At the r2SCAN+rVV10 level, NiFe in #221 shows a formation energy of 0.04 eV/atom. At the PBEsol level, In2GaBAs4 in I-4 shows a volume of 22.4 Å³/atom. At the r2SCAN level, CsNiCrF<sub>6</sub> in #74 shows a net magnetic moment of 0.00 μB/atom. At the PET-OMat-S (machine-learned potential) level, Sc2Ag2Sn in P4/mbm shows a bulk modulus of 78 GPa. At the optB88-vdW level, Ge<sub>3</sub>Si<sub>3</sub>N<sub>8</sub> in #6 shows a hole mass (harmonic mean over directions) of 1.305 m_e. At the PBEsol level, PbSi<sub>3</sub>Ge<sub>4</sub> in #156 shows a density of states within about 0.2 eV of the Fermi level of 0.143 states/eV per atom. At the HSE03 level, HfVO4 in P21 shows a largest spin moment on one atom of 1.007 μB. According to r2SCAN, HfZrC2 in P4/mmm has an elastic constant C33 of 503.6 GPa, an elastic constant C44 of 177.6 GPa, a Poisson's ratio (Hill average) of 0.196, a longitudinal speed of sound in a polycrystal of 7.136 km/s, a transverse speed of sound in a polycrystal of 4.388 km/s and an elastic Debye temperature of 617.0 K. According to PBE+D3, Cl6K5Rb in C2/m, No. 12 (+0.75% biaxial strain parallel to (100)) has a mean electron effective mass of 0.46 m_e. At the rev-vdW-DF2 level, PdMg<sub>2</sub> in #225 shows a density of states within about 0.2 eV of the Fermi level of 0.323 states/eV per atom and a mean Fermi velocity of 10.10 10⁵ m/s. According to revPBE, SrS in Fm-3m (on the lattice of SrSe) has a calculated smallest direct gap of 3.019 eV. In the lab, unstrained SrS (NaCl structure, Fm-3m) shows a smallest direct gap of 4.83 eV (2 K, at X). According to PBE, BiSc<sub>2</sub>InN<sub>4</sub> in #123 has a bulk modulus of 155 GPa. According to PBE, MgZnO<sub>2</sub> in #156 (remark: without LO-TO splitting) has a highest zone-center phonon frequency of 516 cm-1. At the PBE level, Mg<sub>3</sub>Ni<sub>3</sub>As<sub>4</sub> in #215 (remark: doubtful) shows a density of states within about 0.2 eV of the Fermi level of 0.523 states/eV per atom. According to PBEsol, InAlN<sub>2</sub> in #156 (biaxially strained by +0.5% in the (0001) plane) has a lowest optical phonon at the zone centre (negative if imaginary) of 143.8 cm⁻¹. At the r2SCAN level, delafossite copper indium oxide shows a volume of 13.8 Å³/atom. When CuInO2 (R-3m) is measured, the volume is 13.60 Å³/atom (diffraction).